When Mg2Hg2RhNi in C2 is calculated with PET-OMat-S (machine-learned potential), the Hill shear modulus is 38.36 GPa, the modulus of elasticity (Hill average) is 98.84 GPa, the Γ-point frequency of the computational cell's topmost phonon branch is 299.4 1/cm, the formation energy referenced to the I422 phases of Mg<sub>4</sub>RhNi and Hg<sub>4</sub>RhNi is -78.22 meV atom⁻¹, the VRH Poisson's ratio is 0.288 and the aggregate compressional wave velocity V<sub>P</sub> is 3.906 km/s.
When Li<sub>2</sub>PbGeS<sub>4</sub> in I-42m is calculated with DFT-LDA, the average volume per atom is 19.8 Å^3/atom.
We ran DFT (PBEsol) on GaAlAsSb in R3m and found that its Hill shear modulus is 32.46 GPa, its modulus of elasticity (Hill average) is 82.25 GPa, its elastic constant C<sub>11</sub> is 104.2 GPa, its elastic constant C<sub>12</sub> is 37.01 GPa, its elastic constant C<sub>13</sub> is 31.84 GPa and its elastic constant C<sub>33</sub> is 120.4 GPa.
When ScGaN<sub>2</sub> in C2/m is calculated with r2SCAN meta-GGA, the E<sub>form</sub> is -1.14 eV/atom.
When InGa<sub>3</sub>P<sub>2</sub>Sb<sub>2</sub> in P3m1 (lattice fixed to that of InAl<sub>3</sub>P<sub>2</sub>Sb<sub>2</sub>) is calculated with HISS (remark: doubtful), the calculated band-gap energy is 0.28 eV.
We ran PBE0-1/3 on strontium carbonate in R3m (uniaxial [0001] strain of +0.75%) and found that its calculated band-gap energy is 7.84 eV.
Experimentally, GaAs (F-43m) has a volume of 22.59 Å³/atom (diffraction). When gallium monoarsenide in P4<sub>2</sub>/mnm is calculated with PET-OMAD-S (machine-learned potential), the average volume per atom is 24.0 Å^3/atom.
When SrAlO<sub>3</sub> in Pm-3m (+4.5% [110]/[001] shear strain) is calculated with CHGNet 0.3.0 (machine-learned potential), the E<sub>strain</sub> is 3.476 meV atom⁻¹ and the shear stress is 2.210 GPa.
When VNi<sub>2</sub> in Cmcm is calculated with r2SCAN meta-GGA, the magnetic moment is 0.22 μB per atom.
We ran r2SCAN meta-GGA on ScInW<sub>2</sub>O<sub>8</sub> in P-3m1 and found that its average volume per atom is 18.0 Å^3/atom.
We ran HSE06 hybrid DFT on AuCu2PS4 in I-42m and found that its calculated smallest direct gap is 2.025 eV.
In the lab, unstrained AlAs (zinc blende, F-43m) shows a highest zone-centre phonon of 363 cm⁻¹ (Raman). We ran GFN1-xTB (tight binding) on B8 aluminium arsenide (+2.4% biaxial strain parallel to (0001)) (remark: doubtful: it relaxed to a cell whose proportions differ from the given one's by over 8%; without LO-TO splitting) and found that its ω<sub>max</sub>(Γ) is 272 1/cm.
We ran MACE-MPA-0 (machine-learned potential) on NbGaPd<sub>2</sub> in F222 (remark: doubtful: it relaxed to a cell whose proportions differ from the given one's by over 8%) and found that its Γ-point frequency of the computational cell's topmost phonon branch is 193.2 1/cm and its formation energy referenced to the I4/mmm phases of NbPd<sub>3</sub> and NbGa<sub>3</sub> is 24.87 meV atom⁻¹.
When Li4CuNBrCl in Imm2 is calculated with DFT (PBEsol), the average volume per atom is 16.1 Å^3/atom.
When AgLaRu2Ge2 in P4mm is calculated with r2SCAN meta-GGA (remark: doubtful), the ρ(300 K) is 66.8 uOhm cm.
We ran DFT (PBEsol) on Lu<sub>2</sub>Si<sub>2</sub>Se<sub>7</sub> in C2/m and found that its E<sub>form</sub> is -0.83 eV/atom.
We ran r2SCAN+D3(BJ)-ATM on Ba<sub>3</sub>Br<sub>5</sub>Cl in Amm2 and found that its static relative permittivity is 13.4.
We ran r2SCAN meta-GGA on Sr<sub>2</sub>MnO<sub>3</sub> in Immm (+1% axial strain along [010] at fixed cross-section) (remark: without LO-TO splitting) and found that its ω<sub>max</sub>(Γ) is 506 1/cm.
When ZnHg<sub>3</sub>Se<sub>2</sub>STe in Pm is calculated with PET-OMat-S (machine-learned potential), the E<sub>form</sub> is -0.27 eV/atom.
When boron monoselenide in Fmm2 is calculated with r2SCAN+rVV10, the frequency of the lowest Γ-point optical mode (negative values denote imaginary frequencies) is 122.6 1/cm.
When NaGaS<sub>2</sub> in I-42d is calculated with DFT (PBEsol), the elastic constant C<sub>13</sub> is 31.58 GPa, the elastic constant C<sub>33</sub> is 30.15 GPa, the elastic constant C<sub>44</sub> is 21.79 GPa, the VRH Poisson's ratio is 0.357, the aggregate compressional wave velocity V<sub>P</sub> is 4.193 km/s and the S-wave velocity of the polycrystalline material is 1.979 km/s.
We ran SevenNet-l3i5 (machine-learned potential) on HfMo<sub>3</sub>CN<sub>3</sub> in Amm2 (remark: doubtful: it relaxed to a cell whose proportions differ from the given one's by over 8%) and found that its average volume per atom is 11.2 Å^3/atom.
When Ti<sub>2</sub>WAl<sub>5</sub> in Pmm2 is calculated with MS-B86bl, the electronic DOS in a window of about ±0.2 eV centered on the Fermi energy is 0.540 states/eV per atom.
When Ag<sub>2</sub>Ni<sub>5</sub> in I4/mmm is calculated with r2SCAN meta-GGA (remark: doubtful), the elastic constant C<sub>44</sub> is 74.81 GPa, the VRH Poisson's ratio is 0.342, the aggregate compressional wave velocity V<sub>P</sub> is 4.989 km/s, the S-wave velocity of the polycrystalline material is 2.442 km/s and the Debye temperature (elastic) is 352.3 K.